DFT results

SrCaPb₂O₆ (Pmc2₁) / HSE06 / formation enthalpy: -1.71 eV atom⁻¹
rock-salt KBr (Fm-3m) / r2SCAN / G_VRH: 8.67 GPa / Young's modulus (Voigt–Reuss–Hill average): 22.04 GPa / stiffness matrix element C11: 39.08 GPa / stiffness matrix element C12: 4.53 GPa / stiffness matrix element C44: 5.25 GPa / ν_VRH: 0.271 [experiment: shear modulus 7.2 GPa (rocksalt), Young's modulus 27 GPa, C11 34.68 GPa (NaCl type, single crystal, 298 K, adiabatic), C12 5.7 GPa (NaCl structure, single crystal, 298 K, adiabatic, ultrasonic), C44 5.1 GPa (rock-salt, single crystal, 293 K), Poisson's ratio 0.3 (rocksalt)]
ZrSnO₄ (Cmmm), at a pressure of 4 GPa / HISS (remark: without LO-TO splitting) / maximum zone-center phonon frequency (no LO-TO splitting): 827 cm⁻¹
HfNi₂Cu (I4/mmm) / MACE-MPA-0 (machine-learned potential) / cell volume per atom: 13.4 Å³/atom
Co2FeAl (Fm-3m), -3.6% uniaxial strain along [001], other dimensions held / EAM (force field) / lowest zone-center optical phonon frequency (negative if imaginary): 209.5 cm⁻¹
TiZn (Pmma), on the lattice of TiAl / LDA / computed E_gap: 0.00 eV
NaLiAu₂F₈ (C2/m), biaxially strained by +1.2% in the (001) plane / PBE0 / lowest zone-center optical phonon frequency (negative if imaginary): -94.20 cm⁻¹
NbFe₄ (I4/mmm) / HISS (remark: doubtful: it relaxed to a cell whose proportions differ from the given one's by over 8%) / computed E_gap: 0.00 eV
HfPt₅Al (P4/mmm) / r2SCAN / cell volume per atom: 16.1 Å³/atom
Nb₃SeO₈ (C2/m) / r²SCAN+D3(BJ) / ρ_calc: 5.178 g/cm3 / average nearest-neighbor distance ⟨dNN⟩: 1.981 Å / cell length a: 8.533 Å / cell length b: 6.694 Å / c-axis length: 5.454 Å / lattice parameter β (conventional cell): 90.46 degrees
Zr₃GeO₈ (I-42m), biaxially strained by -1% in the (110) plane / PBEsol / cell volume per atom: 10.7 Å³/atom [experiment: unstrained Zr3GeO8 (I-42m): volume 10.91 Å³/atom (diffraction)]
CoNi₅Al₂ (I4/mmm) / HSE06 (remark: doubtful) / highest Gamma-point phonon wavenumber of the calculated cell: 354.8 cm⁻¹ / ΔE_mix vs. Pm-3m Ni₃Al and Pm-3m Co₃Al: 29.94 meV per atom
RbCdInBr6 (P312) / r2SCAN (remark: doubtful) / directionally averaged hole effective mass (harmonic mean): 2.297 m_e
HfMnCoGe (F-43m) / GAM / G_VRH: 119.5 GPa / Young's modulus (Voigt–Reuss–Hill average): 296.2 GPa / stiffness matrix element C11: 338.4 GPa / stiffness matrix element C12: 115.2 GPa / stiffness matrix element C44: 125.0 GPa / ν_VRH: 0.240
SrMgAuGe₂ (I-4m2) / optPBE-vdW / computed E_gap: 0.00 eV
Ba2ScTaO6 (I4/mmm), on the lattice of Ba2YTaO6 / HSE06 / lowest zone-center optical phonon frequency (negative if imaginary): 64.78 cm⁻¹
AgCuZnSiTe₃Se (P1) / PET-OMat-S (machine-learned potential) / formation enthalpy: -0.22 eV atom⁻¹
MgZnS₂ (Pna2₁), biaxially strained by +1% in the (001) plane / r2SCAN (remark: without LO-TO splitting) / maximum zone-center phonon frequency (no LO-TO splitting): 356 cm⁻¹
BaTa₂O₆ (P4/mmm) / HSE06 / computed Eg^dir: 4.011 eV [experiment: BaTa2O6 (tetragonal, P4/mbm): band gap 3.8 eV]
Ga₂Al₃Sb₃As₂ (Imm2) / HSE06 (remark: doubtful: it includes the strain energy of another functional's geometry) / formation enthalpy: -0.37 eV atom⁻¹
Sc₄Ga₃Si₅ (Cm) / r²SCAN+D3(BJ) / density of states within about 0.4 eV of the Fermi energy: 0.443 states/eV per atom
Ti₃MoCuNi (I4/mmm), biaxially strained by +1% in the (110) plane / r2SCAN / computed E_gap: 0.00 eV
NaBi2TaO6 (R3), -3% biaxial strain in the (10-10) plane / HSE06 / computed E_gap: 4.04 eV
Au₂GaAlO₄ (P-6m2) / r²SCAN+D4 / cell volume per atom: 11.5 Å³/atom